{"compound": "Ta3Mo3C4", "space_group": "P4mm", "system": "(110) face, 8.8 Å film", "method": "r²SCAN", "DOS near E_F (about ±0.2 eV) [states/eV per atom]": 0.468}
{"compound": "MoCr4", "space_group": "I4/m", "system": "(100) face, 6.5 Å film", "method": "r²SCAN", "electron work function [eV]": 4.46}
{"compound": "HfNi3Zn2", "space_group": "P-3m1", "system": "(10-10) face, 7.2 Å film", "method": "GGA-PBEsol", "surface energy σ [J m-2]": 2.05}
{"compound": "GaAlP2", "space_group": "R-3m", "system": "(11-20) face, 9.6 Å film", "method": "r2SCAN+D4", "valence band maximum below the vacuum level [eV]": 5.34}
{"compound": "TaRh", "space_group": "P2/m", "system": "(001) surface, 18.1 Å film", "method": "r2SCAN+SOC", "surface energy σ [J m-2]": 2.37}
{"compound": "La5AuSn2", "space_group": "Pbam", "system": "Sb(Sn) center, 12.5% Sb", "method": "HSE", "DOS near E_F (about ±0.4 eV) [states/eV per atom]": 0.742}
{"compound": "Ta2W2MoN5", "space_group": "P-6m2", "system": "Hf(Ta) center, 1 in 8", "method": "MS-PBEl", "remark": "doubtful: the cells may differ in a second way, such as a distortion that only some of them made, so their differences needn't come from the stated change", "DOS near E_F (about ±0.4 eV) [states/eV per atom]": 0.285}
{"compound": "In6AlP5Sb2", "space_group": "P1", "system": "As substituting for Sb (site 1 of 2), 1 in 4", "method": "r²SCAN", "substitution energy [eV]": -0.52}
{"compound": "GaAl2P2Sb", "space_group": "I-4m2", "system": "(100) face, 10.0 Å film", "method": "HLE16", "EA [eV]": 4.85}
{"compound": "YCd2BiO6", "space_group": "R3", "method": "MN12-SX", "remark": "doubtful", "calculated maximum gap around the Fermi energy [eV]": 2.700}
{"compound": "Cu2HgGeSe2Te2", "space_group": "C2", "system": "Cl(Te) center, 1 in 8", "method": "BEEF-vdW", "DOS near E_F (about ±0.4 eV) [states/eV per atom]": 0.313}
{"compound": "In3GaTe2Se2", "space_group": "Pm", "system": "ultrathin sheet, 2 layers", "method": "HSE06+D3", "remark": "doubtful", "EA [eV]": 4.28}
{"compound": "Sc8Si3Te4Se", "space_group": "R-3m", "system": "neutral V(Sc) center (next to 1 Se, 2 Si and 3 Te), 32-atom cell", "method": "GAM", "DOS near E_F (about ±0.4 eV) [states/eV per atom]": 0.310}
{"compound": "NbVC", "space_group": "Pnma", "system": "(100) surface, 15.7 Å film", "method": "BLYP", "DOS near E_F (about ±0.2 eV) [states/eV per atom]": 0.660}
{"compound": "BaPt2Zn4", "system": "(100) film, about 8 Å thick (on the ordered crystal's own axes)", "method": "LDA", "DOS near E_F (about ±0.2 eV) [states/eV per atom]": 0.376}
{"compound": "Ag2SeS3", "space_group": "Cc", "method": "HSE", "formation energy [eV/atom]": -0.01}
{"compound": "Co2AsTe2", "space_group": "P63/mmc", "system": "sheet, 2 layers", "method": "HSE03", "calculated band gap [eV]": 0.00}
{"compound": "Ca2Zn7Al", "space_group": "P-4m2", "system": "neutral Zn vacancy (site 3 of 5), 30-atom cell", "method": "r²SCAN", "DOS near E_F (about ±0.4 eV) [states/eV per atom]": 0.465}
{"compound": "V3Ir5", "space_group": "Amm2", "method": "r²SCAN", "DOS near E_F (about ±0.4 eV) [states/eV per atom]": 0.790}
{"compound": "InMn2GaO6", "space_group": "R3", "system": "neutral In(Mn) center (site 1 of 2), 40-atom cell", "method": "r2SCAN+rVV10", "total spin moment per cell [μ_B]": 28, "highest spin moment of any atom [μ_B]": 4.059}
{"compound": "Mo3RuCo2Si3", "space_group": "P3m1", "system": "(11-20) face, 3.9 Å film", "method": "r2SCAN+rVV10", "remark": "doubtful: it includes the strain energy of another functional's geometry", "surface energy σ [J m-2]": 2.42}
{"compound": "Sc7NiBr12", "space_group": "R-3", "method": "r2SCAN+rVV10", "highest spin moment of any atom [μ_B]": 0.559}
{"compound": "Co2PtNiCu4", "space_group": "P3m1", "method": "MACE-MPA-0 (machine-learned potential)", "C44 [GPa]": 44.15, "Hill-averaged Poisson ratio": 0.333, "v_L (polycrystal) [km/s]": 4.784, "transverse acoustic velocity v_T in polycrystalline form [km/s]": 2.396, "θ_D^el [K]": 346.9}
{"compound": "TiTe2", "space_group": "R-3m", "system": "sheet, 1 layer", "method": "r²SCAN", "electron work function [eV]": 4.92, "expt.": "TiTe2 (1T-CdI2 type, P-3m1): work function = 5.5 eV ((001) face, very-low-energy electron diffraction)"}